Calculated properties

| formula | space group | case | theory | remark | result | experiment |
|---|---|---|---|---|---|---|
| Ca2Zr3O8 | C2/m | - | r2SCAN | - | a-axis lattice constant 11.30 Å; unit-cell parameter b 6.513 Å; cell parameter along the c axis 5.422 Å; crystal density 4.301 g/cm^3; average nearest-neighbor distance ⟨dNN⟩ 2.119 Å; β (conventional cell) 111.2 deg | - |
| monoclinic SrP (strontium phosphide) | C2/m | - | r2SCAN+SOC | - | atomic volume 31 A^3/atom | SrP (P-62m): volume 28.14 Å³/atom (diffraction) |
| Ta2V3Co | R-3m | - | PBEsol | - | computed E_gap 0.0 eV | - |
| rhombohedral PbSb2S4 | R-3m | - | rev-vdW-DF2 | - | atomic volume 25 A^3/atom | - |
| hexagonal Pt-Cd compound PtCd5 | P-62m | with the lattice vectors of PtAg5 | r2SCAN | - | average nearest-neighbor distance ⟨dNN⟩ 2.845 Å; average distance from the Cd site to its 12 nearest neighbors 2.881 Å | - |
| tetragonal Al-Pb compound Al4Pb | I4/m | - | TPSS | - | computed E_gap 0.0 eV | - |
| hexagonal W-Ru-Pt compound W2Ru3Pt3 | P-6m2 | - | r2SCAN | - | room-temperature resistivity 26 μΩ cm | - |
| monoclinic La-Fe-Au compound La3Fe2Au2 | C2/m | - | OFR2 | - | near-Fermi-level density of states (DOS, window half-width ≈ 0.4 eV) 0.949 states/eV per atom | - |
| hexagonal Sc2PBi | P63/mmc | under biaxial strain of +0.5% in the (11-20) plane | LDA | doubtful: it relaxed to a cell whose proportions differ from the given one's by over 8% | near-Fermi-level density of states (DOS, window half-width ≈ 0.2 eV) 0.672 states/eV per atom; ΔE vs. the undeformed cell 0.292 meV per atom; mean in-plane normal stress in the tension-positive convention 0.401 GPa | - |
| cubic NaYRuH6 (sodium yttrium ruthenium hydride) | F-43m | under biaxial strain of -1.6% in the (111) plane | r2SCAN | - | a-axis lattice constant 6.942 Å; crystal density 4.349 g/cm^3; average nearest-neighbor distance ⟨dNN⟩ 1.858 Å; shortest Na–X distance (X in the first shell) 2.434 Å; maximum first-shell Na–neighbour separation r_max 2.478 Å; strain perpendicular to the (111) plane 0.968 % | - |
| orthorhombic Mg-Pd-Al compound Mg2Pd2Al | Immm | +0.5% axial strain in the [001] direction | PBEsol | - | softest optical mode frequency at q = 0 (negative if unstable) 84.34 1/cm | - |
| rhombohedral LiHF2 | R-3m | - | SCAN+rVV10 | - | atomic volume 8 A^3/atom | - |
| cubic Zr-Ag-In compound ZrAg2In | F-43m | - | SCAN | - | computed E_gap 0.0 eV | - |
| monoclinic Ti6TaMoGe4 (titanium tantalum molybdenum germanide) | C2/m | - | r2SCAN+SOC | - | near-Fermi-level density of states (DOS, window half-width ≈ 0.4 eV) 0.694 states/eV per atom | - |
| cubic Y-Ag-Ga compound YAg4Ga | F-43m | - | PBEsol | - | polycrystalline P-wave velocity 4.144 km/s; shear sound speed (polycrystalline) 2.085 km/s; θD from the mean sound velocity 261.5 K | - |
| L12 Ni3Cr | - | -1% axial strain in the [001] direction | SevenNet-l3i5 (machine-learned potential) | - | atomic volume 11 A^3/atom | - |
| rhombohedral Cr-Mo-Ru compound CrMo3Ru2 | R-3m | under biaxial strain of -2.4% in the (11-20) plane | TM | - | atomic volume 14 A^3/atom | - |
| WCr2 | Fd-3m | - | r2SCAN+rVV10 | - | ΔHf 0.3 eV/atom | - |
| hexagonal Fr3TeSe | P-6 | - | PBEsol+SOC | doubtful: it includes the strain energy of another functional's geometry | ΔHf -0.9 eV/atom | - |
| monoclinic Cd2ICl3 | Cm | - | DD-r2SCANH | - | computed min. direct gap 4.571 eV | - |
| cubic Pt-Au compound Pt7Au | Fm-3m | - | PBEsol | - | room-temperature resistivity 10 μΩ cm | - |
| orthorhombic GaAl3N2P2 | Cmm2 | - | vdW-DF-cx | - | near-Fermi-level density of states (DOS, window half-width ≈ 0.4 eV) 0.140 states/eV per atom | - |
| orthorhombic Fe4SbAs | Imma | - | r2SCAN | - | computed E_gap 0.0 eV | - |
| monoclinic Ag4Au4Ca2SrBa | C2/m | - | vdW-DF-cx | - | computed E_gap 0.0 eV | - |